[HSE06] BaPtSn2 [R-3m, No. 166]: calculated band gap = 0.00 eV
[LDA] Ga2TeSe [R3m, No. 160], +3% (0001) biaxial strain, out-of-plane dimension fixed: strain energy = 14.77 meV per atom, avg. in-plane stress (+ = tension) = 2.907 GPa
[r²SCAN] ScInGaAl3P6 [P3, No. 143]: atomic volume = 22.2 A^3/atom
[TPSS] ferroelectric LiNbO3, ε_biax = +0.5% in the (11-20) plane: calculated minimum direct band gap = 3.771 eV; vs experimental value: unstrained LiNbO3 (R3c): smallest direct gap 4.3 eV (single crystal, 298 K, direct transition)
[MS1] NaRuF6 [R-3, No. 148], ε_biax = +0.5% in the (0001) plane: magnetic moment = 0.38 μB/atom
[optB88-vdW] Tl2CdZnF6 [P4/mmm, No. 123] (remark: doubtful): mh* (harmonic average over directions) = 0.940 m0
[PET-OMAD-S (machine-learned potential)] SrTiN2 [P4/nmm]: E_form = -1.53 eV atom⁻¹
[PBEsol] HgPbSe2 [P-4m2, No. 115], ε_biax = +2% in the (110) plane (remark: doubtful: the gap is so narrow that the bands may be crossed or inverted): calculated minimum direct band gap = 0.667 eV
[HISS] AuIn4AlTe8 [P-42m]: calculated band gap = 1.29 eV
[HISS] Mn3Co4Ge [I4/mmm, No. 139]: magnetic moment = 2.54 μB/atom
[PET-OMAD-S (machine-learned potential)] SiC [P3m1, No. 156], ε_[11-20] = +3%, uniaxial (remark: without LO-TO splitting): highest phonon wavenumber at q = 0 (without LO–TO splitting) = 900 cm⁻¹; vs experimental value: unstrained SiC (3-layer polytype, F-43m): highest zone-centre phonon 795 cm⁻¹ (Raman)
[PBEsol] ZrNiAuAl [P-6m2, No. 187]: incompressibility = 159 GPa